- Mg3Cd3SeTe5 (space group P3m1): HSE06 hybrid DFT computed band gap 2.05 eV
- TiNiSi4 (space group P4/mmm), biaxially strained by +0.8% in the (100) plane: HSE06 hybrid DFT computed band gap 0.00 eV
- Bi4Sb2S3 (space group P-3m1), biaxially strained by +2.25% in the (0001) plane: DD-r²SCANH computed band gap 0.63 eV
- CsLiCl2 (space group P4/nmm): HSE06 hybrid DFT computed band gap 6.38 eV
- AgCuCdSnSeS3 (space group P1), biaxially strained by -3% in the (010) plane: HSE06 hybrid DFT computed band gap 1.13 eV
- Cu2SiSe3 (space group Imm2), under an applied pressure of 0.5 GPa: HSEsol (remark: doubtful) computed band gap 0.61 eV
- Sc2S2O6ClF (space group Pm), in the Sc2Se2O6ClF lattice: HSE06 hybrid DFT computed band gap 5.03 eV
- Al4B2As3Sb3 (space group P3m1): DFT (PBEsol) computed band gap 0.00 eV
- VMnGa (space group I4mm): MN12-L computed band gap 0.00 eV
- Hf2TiTe6 (space group P-3m1), (0001) biaxial strain, ε_∥ = +2%, ε_⊥ = 0: HSE06+D3(BJ) computed band gap 0.00 eV
- BaNiCu2 (space group R-3m): HSE06 hybrid DFT computed band gap 0.00 eV
- Mg2SO (space group Cmmm), +5.4% shear strain between [010] and [100]: PBE0 computed band gap 3.98 eV
- Cd2Fe3Si (space group R-3m), (0001) biaxial strain, ε_∥ = +2.4%, ε_⊥ = 0: PBEsol+DMFT computed band gap 0.00 eV
- white tin (Sn), (100) biaxial strain, ε_∥ = +2.4%, ε_⊥ = 0: r²SCAN+D3(BJ)-ATM computed band gap 0.00 eV; vs lab value: unstrained Sn (I41/amd): band gap = 0 eV (a metal, no gap)
- Sc2Si3 (space group Imm2): HISS+SOC computed band gap 0.00 eV
- CdPd5As (space group P4/mmm): HSE06 hybrid DFT computed band gap 0.00 eV